Calculated properties

[PET-OMat-S (machine-learned potential)] Ru7Pt (Im-3m): second-order elastic constant C11 = 5.72 GPa, second-order elastic constant C12 = 353.4 GPa, second-order elastic constant C44 = 150.0 GPa
[SevenNet-l3i5 (machine-learned potential)] Ba2ZrVS6 (#164): second-order elastic constant C11 = 66.61 GPa, second-order elastic constant C12 = 30.86 GPa, second-order elastic constant C13 = 16.58 GPa, second-order elastic constant C33 = 75.54 GPa, second-order elastic constant C44 = -2.26 GPa
[MACE-MPA-0 (machine-learned potential)] Cu (#139) (remark: doubtful: the cell is unstable against strain in DFT): second-order elastic constant C11 = 111.9 GPa, second-order elastic constant C12 = 144.2 GPa, second-order elastic constant C13 = 123.0 GPa, second-order elastic constant C33 = 148.8 GPa, second-order elastic constant C44 = 85.65 GPa
[PBEsol] AgCrS2 (#164), in the unit cell of NaCrS2: second-order elastic constant C11 = 118.3 GPa, second-order elastic constant C12 = 46.81 GPa, second-order elastic constant C13 = 49.43 GPa, second-order elastic constant C33 = 93.23 GPa, second-order elastic constant C44 = -9.09 GPa, maximum local spin moment = 2.880 μ_B [experiment: AgCrS2 (R3m): ordered moment 2.66 μB (for Cr, at 1.5 K, by neutron diffraction, on a powder)]
[PBE] Na2Si2O5 (#123) (remark: doubtful: the cell is unstable against strain in DFT): second-order elastic constant C11 = 197.7 GPa, second-order elastic constant C12 = 333.7 GPa, second-order elastic constant C13 = 39.82 GPa, second-order elastic constant C33 = 173.5 GPa, second-order elastic constant C44 = 54.23 GPa
[PET-OMat-S (machine-learned potential)] InPGe (#194) (remark: doubtful: it relaxed to a cell whose proportions differ from the given one's by over 8%): second-order elastic constant C11 = 68.78 GPa, second-order elastic constant C12 = 91.63 GPa, second-order elastic constant C13 = 11.38 GPa, second-order elastic constant C33 = 12.25 GPa, second-order elastic constant C44 = 3.39 GPa
[MACE-MPA-0 (machine-learned potential)] MgPbSSe (P3m1): second-order elastic constant C11 = 49.71 GPa, second-order elastic constant C12 = 27.48 GPa, second-order elastic constant C13 = 27.77 GPa, second-order elastic constant C33 = 65.55 GPa, second-order elastic constant C44 = -1.38 GPa
[MACE-MPA-0 (machine-learned potential)] MnFePtPd (#99) (remark: not the ground state): second-order elastic constant C11 = 176.7 GPa, second-order elastic constant C12 = 235.6 GPa, second-order elastic constant C13 = 145.0 GPa, second-order elastic constant C33 = 240.6 GPa, second-order elastic constant C44 = 85.39 GPa
[r2SCAN] In2AlN2As (#156) (remark: doubtful: the cell is unstable against strain in DFT): second-order elastic constant C11 = 151.8 GPa, second-order elastic constant C12 = 73.87 GPa, second-order elastic constant C13 = 9.65 GPa, second-order elastic constant C33 = 43.35 GPa, second-order elastic constant C44 = -31.62 GPa
[PET-OMAD-S (machine-learned potential)] MoNbN2 (R-3m) (remark: doubtful: it relaxed to a cell whose proportions differ from the given one's by over 8%): second-order elastic constant C11 = 365.4 GPa, second-order elastic constant C12 = 308.0 GPa, second-order elastic constant C13 = 270.8 GPa, second-order elastic constant C33 = 357.4 GPa, second-order elastic constant C44 = 166.4 GPa
[r2SCAN+SOC] La (#139) (remark: doubtful: the cell is unstable against strain in DFT): second-order elastic constant C11 = 17.65 GPa, second-order elastic constant C12 = 47.96 GPa, second-order elastic constant C13 = 14.35 GPa, second-order elastic constant C33 = 28.94 GPa, second-order elastic constant C44 = 12.04 GPa
[r2SCAN] MgBi2 (#191) (remark: doubtful: the cell is unstable against strain in DFT): second-order elastic constant C11 = 45.75 GPa, second-order elastic constant C12 = 64.99 GPa, second-order elastic constant C13 = 21.23 GPa, second-order elastic constant C33 = 124.7 GPa, second-order elastic constant C44 = -3.61 GPa
[PET-MAD-S 1.6 (machine-learned potential)] BHfN2Cl (#119): second-order elastic constant C11 = 156.2 GPa, second-order elastic constant C12 = 156.0 GPa, second-order elastic constant C13 = 101.2 GPa, second-order elastic constant C33 = 333.2 GPa, second-order elastic constant C44 = 11.89 GPa
[PET-OMat-S (machine-learned potential)] Mo2Co (#225) (remark: doubtful: the cell is unstable against strain in DFT): second-order elastic constant C11 = 236.3 GPa, second-order elastic constant C12 = 200.1 GPa, second-order elastic constant C44 = -24.45 GPa
[LDA] rock-salt VH (remark: doubtful: the cell is unstable against strain in DFT): second-order elastic constant C11 = 211.4 GPa, second-order elastic constant C12 = 234.6 GPa, second-order elastic constant C44 = -32.51 GPa
[r2SCAN+rVV10] SrO (P4/nmm) (remark: doubtful: the cell is unstable against strain in DFT): second-order elastic constant C11 = -13.13 GPa, second-order elastic constant C12 = 257.2 GPa, second-order elastic constant C13 = -13.70 GPa, second-order elastic constant C33 = 85.45 GPa, second-order elastic constant C44 = 5.64 GPa
[PBEsol] PtNiSi (#216) (remark: doubtful: the cell is unstable against strain in DFT): second-order elastic constant C11 = 205.3 GPa, second-order elastic constant C12 = 190.5 GPa, second-order elastic constant C44 = -28.02 GPa
[PBEsol] Mo (#225) (remark: doubtful: the cell is unstable against strain in DFT): second-order elastic constant C11 = 123.8 GPa, second-order elastic constant C12 = 327.6 GPa, second-order elastic constant C44 = -0.26 GPa
[CHGNet 0.3.0 (machine-learned potential)] AgSn2 (#225): second-order elastic constant C11 = 44.07 GPa, second-order elastic constant C12 = 47.61 GPa, second-order elastic constant C44 = -1.96 GPa
[SevenNet-l3i5 (machine-learned potential)] CeLaTa2Se2 (#99): second-order elastic constant C11 = 97.25 GPa, second-order elastic constant C12 = 77.98 GPa, second-order elastic constant C13 = 45.15 GPa, second-order elastic constant C33 = 96.69 GPa, second-order elastic constant C44 = -8.31 GPa
[SevenNet-l3i5 (machine-learned potential)] MoAl2 (#225): second-order elastic constant C11 = 75.03 GPa, second-order elastic constant C12 = 75.66 GPa, second-order elastic constant C44 = -15.92 GPa
[MACE-MPA-0+D3(BJ) (machine-learned potential)] Li3AuO2 (#167): second-order elastic constant C11 = 84.46 GPa, second-order elastic constant C12 = 50.92 GPa, second-order elastic constant C13 = 41.00 GPa, second-order elastic constant C33 = 319.9 GPa, second-order elastic constant C44 = -32.39 GPa
[r2SCAN] In2NSb (#115): second-order elastic constant C11 = 61.95 GPa, second-order elastic constant C12 = 87.53 GPa, second-order elastic constant C13 = 61.65 GPa, second-order elastic constant C33 = 85.55 GPa, second-order elastic constant C44 = 22.59 GPa
[PBEsol] B2 AuMn (Pm-3m) (remark: not the ground state): second-order elastic constant C11 = 150.2 GPa, second-order elastic constant C12 = 125.4 GPa, second-order elastic constant C44 = 77.20 GPa, Poisson's ratio (Voigt–Reuss–Hill average) = 0.370, longitudinal sound velocity vl (polycrystalline) = 3.747 km s⁻¹, vt (polycrystal) = 1.704 km s⁻¹